Simulation summary

PdF2-type nickelous fluoride, parallel spin alignment by r2SCAN+rVV10 => average volume per atom 9.9 Å³ per atom [observed: NiF2 (P42/mnm): volume = 11.11 Å³/atom (diffraction)]
potassium metaniobate (KNbO₃) (Pm-3m), +3% [001] uniaxial strain by AM05 => average volume per atom 13.3 Å³ per atom [observed: unstrained KNbO3 (P4mm): volume = 12.98 Å³/atom (diffraction)]
carborundum (SiC) (P-4m2), (001) in-plane biaxial strain of +1% by PET-OMat-S (machine-learned potential) => average volume per atom 10.9 Å³ per atom [observed: unstrained SiC (R3m): volume = 10.34 Å³/atom (diffraction)]
La₄Ni₆Au₂SiGe₇ (I-42m), (001) in-plane biaxial strain of -1% by r2SCAN => average volume per atom 17.6 Å³ per atom
Fe3CoNi4 (P4/mmm) by PBEsol => average volume per atom 10.7 Å³ per atom
CdAl2B6 (P6/mmm) by PET-OMAD-S (machine-learned potential) => average volume per atom 9.4 Å³ per atom
C14 TiCr₂ by r2SCAN => average volume per atom 13.2 Å³ per atom [observed: volume = 14.05 Å³/atom (diffraction)]
TaWIr₃Co₃ (Amm2) by PET-OMat-S (machine-learned potential) => average volume per atom 13.6 Å³ per atom
HfFeGa2 (Cmcm) by r2SCAN => average volume per atom 15.5 Å³ per atom [observed: HfFeGa2 (Pnma): volume = 15.50 Å³/atom (diffraction)]
Lu4Si3GeO14 (R-3m) by PBEsol => average volume per atom 10.0 Å³ per atom
Ti₄CuNi (P4/mmm), at p = 2 GPa by r2SCAN+rVV10 => average volume per atom 14.5 Å³ per atom
Ba₄BiO₆ (R-3c), (10-10) in-plane biaxial strain of -2.4% by HSE06 => average volume per atom 18.5 Å³ per atom
C₁₂H₁₄N₄O₆Zn (P-1), at p = 1 GPa by r2SCAN+D3(BJ) => average volume per atom 8.8 Å³ per atom [observed: C12H14N4O6Zn (P-1) at ambient pressure: volume = 9.92 Å³/atom (293 K, diffraction)]
C2H8FN4O4P (Cc) by PET-MAD-S 1.6+D3(BJ) (machine-learned potential) => average volume per atom 9.2 Å³ per atom [observed: volume = 9.40 Å³/atom (120 K, diffraction)]
zinc-blende cadmium(II) selenide (F-43m), (110) in-plane biaxial strain of +0.8% by r2SCAN => average volume per atom 29.1 Å³ per atom [observed: unstrained CdSe (P63mc): volume = 28.05 Å³/atom (diffraction)]
NaLiH₂S₂ (Pm) by r2SCAN => average volume per atom 16.9 Å³ per atom